compound; symmetry; method; mean atomic volume [Å3/atom]; measured
ordered Ge0.5Si2.5N4; Pm, monoclinic; PET-OMAD-S (machine-learned potential); 10.8; -
N5Sc4Y; Immm, orthorhombic; GGA-PBEsol; 11.8; -
Ge9Si; Cm; PET-OMat-S (machine-learned potential); 23.5; -
Al2Ga3InN6; P1, triclinic; GGA-PBEsol; 11.7; -
CaH9Mg2Ni3; P-3m1, trigonal; GGA-PBEsol; 7.6; -
metacinnabar (mercury sulfide); -; GGA-PBEsol; 25.5; volume 25.05 Å³/atom (diffraction)
magnesium acetylide; I4/mmm, tetragonal; r²SCAN; 12.2; -
CoNiP2; Pmma, orthorhombic; DFT-LDA; 11.6; -
BiSbSnTe4; R3m, rhombohedral; optB88-vdW; 35.4; -
BiSbNb2Cl16; C2; MACE-MPA-0+D3(BJ) (machine-learned potential); 29.0; -
Li2H2SeO5; P21; PBE+D3(BJ); 11.1; volume 11.30 Å³/atom (293 K, diffraction)
ilmenite cobalt titanate; -; rigid-ion Morse (force field); 10.6; volume 10.31 Å³/atom (diffraction)
Ge2Pd12Si3Zr; P-6, hexagonal; r²SCAN; 15.0; -
Cr2N5Ti3; C2/m, monoclinic; PET-OMat-S (machine-learned potential); 9.2; -
hexagonal gallium telluride; P63/mmc, hexagonal; r2SCAN+D3(BJ); 30.4; GaTe (C2/m): volume 29.94 Å³/atom (diffraction)
Li2Sb2SeS3; Pm; PET-OMat-S (machine-learned potential); 22.6; -
niobium arsenide; I41md, tetragonal; GGA-PBE; 17.8; volume 17.39 Å³/atom (diffraction)
BrCl9I2Li12; C2/m, monoclinic; DFT-LDA; 17.5; -
zinc-blende ZnS; F-43m, cubic; PBEsol+D3; 19.1; volume 19.09 Å³/atom (diffraction)
AgCrP2Se6; C2, monoclinic; rev-vdW-DF2; 23.2; -
AuGe2PtSn6; P1, triclinic; PET-OMat-S (machine-learned potential); 24.0; -
InGaPAs; Pmm2; GGA-PBEsol; 23.9; -
magnesium metasilicate ilmenite; -; SevenNet-0 (machine-learned potential); 9.1; volume 8.75 Å³/atom (diffraction)
ordered Sn0.25Si0.75C; Amm2, orthorhombic; GGA-PBE; 11.9; -
Al3CuLa; I4mm, tetragonal; GGA-PBEsol; 19.2; -
ordered Y2Hf0.5Zr0.5O5; Amm2, orthorhombic; SevenNet-0 (machine-learned potential); 16.0; -
MgO4PtTi; Imma, orthorhombic; PET-OMat-S (machine-learned potential); 12.3; -
ordered In0.5Al0.5As0.5Sb0.5; R3m, rhombohedral; PET-OMat-S (machine-learned potential); 29.7; -
Al3BiGaSb3; Pmm2, orthorhombic; PET-MAD-S 1.6 (machine-learned potential); 30.1; -
ordered CdAl1.5Ga0.5S4; C2, monoclinic; r²SCAN; 22.7; -
thortveitite-type cadmium pyrovanadate; -; r2SCAN+rVV10; 13.9; Cd2V2O7 (P-1): volume 12.79 Å³/atom (296 K, diffraction)
La3BiAl4O12; Im-3m; r²SCAN; 10.8; -